r2SCAN+rVV10 run on Ge (#217) finished: volume = 24.8 Å³ per atom [experiment: Ge (Fd-3m): volume 22.63 Å³/atom (298 K, diffraction)]
DFT (r2SCAN) run on Rb17Sc3In16Hf2O40 (#6) finished: volume = 15.8 Å³ per atom
DFT (r2SCAN) run on AuReN2 (#166) finished: volume = 11.9 Å³ per atom
DFT-PBEsol run on NaZr3O2N2 (#166) finished: volume = 12.0 Å³ per atom
DFT-PBEsol run on NpPt3 (P63/mmc) finished: volume = 17.2 Å³ per atom
DFT (r2SCAN) run on Na3Y4AgSe6S2 (#156) finished: volume = 25.1 Å³ per atom
DFT (r2SCAN) run on Zr6Si11 (#38) finished: volume = 17.6 Å³ per atom
r2SCAN+rVV10 run on orthorhombic AgGaS2 finished: volume = 21.3 Å³ per atom [experiment: AgGaS2 (I-42d): volume 21.30 Å³/atom (diffraction)]
DFT (r2SCAN) run on MnO (#119) finished: volume = 12.8 Å³ per atom [experiment: MnO (Fm-3m): volume 10.99 Å³/atom (diffraction)]
r2SCAN+U run on Ca2FeAlO5 (#11) finished: volume = 11.9 Å³ per atom
HSEsol run on PbCu16Zn8Si7Te32 (P-42m) finished: volume = 26.5 Å³ per atom
DFT-PBEsol run on BeScAlO4 (Pnma) finished: volume = 9.4 Å³ per atom
DFT (r2SCAN) run on Zr13Hg6N8 (#164) finished: volume = 16.2 Å³ per atom
r2SCAN+rVV10 run on As6S5 (#1), spin-unpolarized finished: volume = 26.1 Å³ per atom
r2SCAN+U run on NiTe2O5 (Pbcn) finished: volume = 14.4 Å³ per atom [experiment: NiTe2O5 (Pnma): volume 14.20 Å³/atom (diffraction)]
DFT (r2SCAN) run on KBaScMoO6 (#186) finished: volume = 14.4 Å³ per atom
DFT (r2SCAN) run on La2NiGa2 (#63) finished: volume = 23.3 Å³ per atom
r2SCAN+rVV10 run on Ca2CdO3 (#164) finished: volume = 13.3 Å³ per atom
DFT (r2SCAN) run on W2AlB4 (Immm) finished: volume = 9.5 Å³ per atom
DFT (r2SCAN) run on CsSc2Zr2N5 (#65) finished: volume = 15.1 Å³ per atom
DFT (r2SCAN) run on Na2CdO2 (#139) finished: volume = 15.2 Å³ per atom
DFT (r2SCAN) run on KNaSr4Ti4Ta2N12 (#129) finished: volume = 15.0 Å³ per atom
DFT (r2SCAN) run on Mn2Fe7Si3 (#156) finished: volume = 11.2 Å³ per atom
DFT (r2SCAN) run on Sc5Pt9ZnSn4 (#82) finished: volume = 18.0 Å³ per atom